{"formula": "ZrSi5N8", "sg": "I-4", "xc": "PET-MAD-S 1.6 (machine-learned potential)", "formation energy [eV per atom]": -1.2}
{"formula": "Mg3Al4", "sg": "C2/m", "case": "+2% biaxial strain in the (001) plane", "xc": "PET-MAD-S 1.6 (machine-learned potential)", "volume [Å³ per atom]": 19}
{"formula": "ordered AlP0.5As0.5", "sg": "R3m", "xc": "PBE", "hole mass (harmonic mean over directions) [m_e]": 0.279, "shear modulus (Hill average) [GPa]": 43.27, "Young's modulus (Hill average) [GPa]": 108.8, "elastic constant C11 [GPa]": 140.2, "elastic constant C12 [GPa]": 46.03}
{"formula": "rhombohedral barium titanate", "case": "(0001) biaxial strain, ε = +4.5%", "xc": "rigid-ion Morse (force field)", "remark": "doubtful", "energy relative to the unstrained cell [meV/atom]": 54.55, "mean in-plane stress, positive in tension [GPa]": 13.95}
{"formula": "Ni4FeMn3", "sg": "P4/mmm", "case": "(001) biaxial strain, ε = +1%", "xc": "PBEsol", "lattice constant a [Å]": 2.725, "lattice constant c [Å]": 12.54, "density [g/cm³]": 8.125, "mean distance to the nearest neighbour [Å]": 2.481, "shortest distance from Ni to its first shell of neighbours [Å]": 2.469, "longest distance from Ni to its first shell of neighbours [Å]": 2.725}
{"formula": "CoCr2O4", "sg": "F-43m", "xc": "r2SCAN", "net magnetic moment [μB per atom]": 0.9, "experimental value": "CoCr2O4 (Fd-3m): net moment = 0.0114 μB/atom (the net moment of a conical spiral, on a single crystal)"}
{"formula": "YSc2InN4", "sg": "I-4m2", "case": "+2.25% biaxial strain in the (001) plane, other dimensions held", "xc": "PBEsol", "mean in-plane stress, positive in tension [GPa]": 8.699}
{"formula": "potassium iodide", "sg": "Pm-3m", "xc": "GW (G0W0@LDA)", "calculated band gap [eV]": 5.2, "experimental value": "KI (rocksalt, Fm-3m): band gap = 6.2 eV"}
{"formula": "Li3La", "sg": "Pm-3m", "xc": "r2SCAN", "formation energy [eV per atom]": 0.3}
{"formula": "RuReTi2", "sg": "Fm-3m", "xc": "PBEsol", "density of states within about 0.2 eV of the Fermi level [states/eV per atom]": 0.745, "mean Fermi velocity [10⁵ m/s]": 4.543}
{"formula": "hafnium disulfide", "sg": "P42/nmc", "xc": "CHGNet 0.3.0+D3(BJ) (machine-learned potential)", "volume [Å³ per atom]": 20}
{"formula": "In7Te10", "sg": "R32", "xc": "PET-MAD-S 1.6 (machine-learned potential)", "volume [Å³ per atom]": 37, "experimental value": "volume = 35.52 Å³/atom (diffraction)"}
{"formula": "PbCdSeTe", "sg": "R3m", "case": "-3% uniaxial strain along [11-20]", "xc": "LDA", "calculated band gap [eV]": 0.0}
{"formula": "eta2-CuAl", "case": "(001) biaxial strain, ε = +1.2%", "xc": "LDA", "longest distance from Al to its first shell of neighbours [Å]": 2.996, "strain normal to the (001) plane [%]": -0.872}
{"formula": "anti-litharge copper(I) iodide", "case": "uniaxial strain ∥ [110]: +2%, transverse dimensions constant", "xc": "PBE+D3(BJ)", "mean distance to the nearest neighbour [Å]": 2.664, "shortest distance from I to its first shell of neighbours [Å]": 2.664, "longest distance from I to its first shell of neighbours [Å]": 2.664}
{"formula": "titanium monoselenide", "sg": "Pnma", "xc": "PBEsol", "volume [Å³ per atom]": 17, "experimental value": "volume = 17.56 Å³/atom (diffraction)"}
{"formula": "SnHgSeTe", "sg": "Pm", "xc": "vdW-DF", "calculated band gap [eV]": 0.0}
{"formula": "HfTiNbVN4", "sg": "P2/m", "case": "on the lattice of HfTiTaNbN4", "xc": "PBE", "density of states within about 0.2 eV of the Fermi level [states/eV per atom]": 0.477, "spin polarisation near the Fermi level [%]": 11.16, "largest spin moment on one atom [μB]": 1.485}
{"formula": "IrPdSi2", "sg": "Pmm2", "xc": "LDA", "density of states within about 0.4 eV of the Fermi level [states/eV per atom]": 0.296}
{"formula": "LaYGa2O6", "sg": "R32", "case": "+2% uniaxial strain along [0001], other dimensions held", "xc": "PBEsol", "energy relative to the unstrained cell [meV/atom]": 3.731, "uniaxial stress, positive in tension [GPa]": 5.558}
{"formula": "La2PN", "sg": "P4/mmm", "xc": "BLYP", "calculated band gap [eV]": 0.0}
{"formula": "silver(II) fluoride", "sg": "P21/c", "xc": "r²SCAN+rVV10", "calculated band gap [eV]": 0.0, "experimental value": "AgF2 (alpha-AgF2, Pbca): band gap = 2.2 eV (ceramic, spectroscopic ellipsometry)"}
{"formula": "magnesium metastannate", "sg": "P4mm", "xc": "PBEsol", "calculated band gap [eV]": 1.3, "experimental value": "MgSnO3 (phase not stated): optical gap = 3.38 eV (film, direct allowed, spray-deposited from 1:1 Mg:Sn solution, annealed at 500 C, Tauc plot)"}
{"formula": "zinc-blende ZnTe", "case": "(001) biaxial strain, ε = -0.8%", "xc": "rSCAN", "energy relative to the unstrained cell [meV/atom]": 1.007, "mean in-plane stress, positive in tension [GPa]": -0.580}
{"formula": "CoTiGe2Si2", "sg": "R3m", "xc": "MACE-MPA-0 (machine-learned potential)", "shear modulus (Hill average) [GPa]": 56.70, "Young's modulus (Hill average) [GPa]": 146.1, "elastic constant C11 [GPa]": 161.4, "elastic constant C12 [GPa]": 85.44, "elastic constant C13 [GPa]": 80.99, "elastic constant C33 [GPa]": 228.1}
{"formula": "zinc-blende CdTe", "sg": "F-43m", "case": "-0.8% uniaxial strain along [001]", "xc": "PBE", "remark": "without LO-TO splitting", "highest zone-center phonon frequency [cm⁻¹]": 132, "experimental value": "unstrained CdTe (F-43m): highest zone-centre phonon = 141 cm⁻¹ (Raman scattering)"}
{"formula": "Ni3Pt5", "sg": "Cmm2", "case": "(100) biaxial strain, ε = +2%", "xc": "MEAM (force field)", "energy relative to the unstrained cell [meV/atom]": 11.02, "mean in-plane stress, positive in tension [GPa]": 6.381}
{"formula": "MnMoO4", "sg": "Cmmm", "xc": "r2SCAN", "calculated band gap [eV]": 0.0}
{"formula": "Zn2Ta", "sg": "Fd-3m", "xc": "PBE", "density of states within about 0.2 eV of the Fermi level [states/eV per atom]": 0.408}
{"formula": "rubidium niobate", "sg": "Pm-3m", "xc": "SevenNet-l3i5 (machine-learned potential)", "volume [Å³ per atom]": 14, "experimental value": "RbNbO3 (P-1): volume = 17.27 Å³/atom (diffraction)"}
{"formula": "ReMoS4", "sg": "Cm", "case": "uniaxial strain ∥ [010]: +2.4%, transverse dimensions constant", "xc": "PBE+D3(BJ)", "density of states within about 0.2 eV of the Fermi level [states/eV per atom]": 0.514, "energy relative to the unstrained cell [meV/atom]": 4.674, "uniaxial stress, positive in tension [GPa]": 3.320}
{"formula": "ordered WSe0.5Te1.5", "sg": "P-6m2", "case": "P3m1 ordering, 0% unlike pairs", "xc": "GLLB-SC", "mean electron effective mass [electron masses]": 0.44}